Calculated properties

formula  space group  system  functional  calculated band gap [eV]  experiment
AlGa<sub>4</sub>P<sub>5</sub>  Imm2, no. 44  -1.5% biaxial (010) strain at constant perpendicular cell length  HSE06@PBE  2.2  -
Co<sub>3</sub>Fe<sub>4</sub>Mn  Cmm2, no. 35  +1.5% (001) biaxial strain  r2SCAN meta-GGA  0.0  -
GaAlAs2  Ima2  -  PBE0@PBE  2.4  -
Bi<sub>2</sub>O<sub>2</sub>Se  I4/mmm, no. 139  under +1.5% shear between [100] and [001]  HSE06 hybrid DFT  1.0  -
LaOI  P4/nmm  -  GGA-PBEsol  3.2  band gap = 4.82 eV (powder, diffuse reflectance)
t-Se  -  uniaxial [11-20] strain of -0.75%  GLLB-SC  1.5  unstrained Se (hexagonal, P3121): band gap = 1.74 eV (300 K)
VSnS4  Cmmm  at 1 GPa  AM05  0.0  -
TaTiSi4  Amm2  -  DFT-LDA  0.0  -